HSE06 gives CuPd2In (space group Fm-3m) (on the lattice of HfPd2In) a density of states within about 0.2 eV of the Fermi level of 0.353 states/eV per atom and a mean Fermi velocity of 9.571 10⁵ m/s.

HSE06 gives AlSiCN (space group P3m1, trigonal) ((11-20) plane strained biaxially by +3%, remaining dimensions unchanged) a theoretical smallest direct gap of 4.659 eV.

Vashishta (force field) predicts that SiO2 (space group P6322, hexagonal) (uniaxial strain ε = +1.6% along [0001]) has a volume of 15 Å³ per atom. When unstrained SiO2 (P3221) is measured, the volume is 12.56 Å³/atom (diffraction).

r2SCAN predicts that ordered InAs0.8Sb0.2 (space group R3m, rhombohedral) (constrained to the In5P4Sb lattice) has a mean distance to the nearest neighbour of 2.594 Å and a mean distance from the As site to its 4 nearest neighbours of 2.593 Å.

PET-MAD-S 1.6 (machine-learned potential) predicts that Ba2Ag2SeTeF2 (space group P4mm) has a bulk modulus of 48 GPa.

LDA predicts that GaScIn2N4 (space group Cm) (+2% biaxial strain in the (100) plane, other dimensions held) has a theoretical band gap of 0.8 eV.

r2SCAN predicts that RaMgPH (space group P3m1, trigonal) has a static dielectric constant of 14.

PBEsol gives Mg3Zn2HgS6 (space group P3m1, trigonal) a mean electron effective mass of 0.19 electron masses.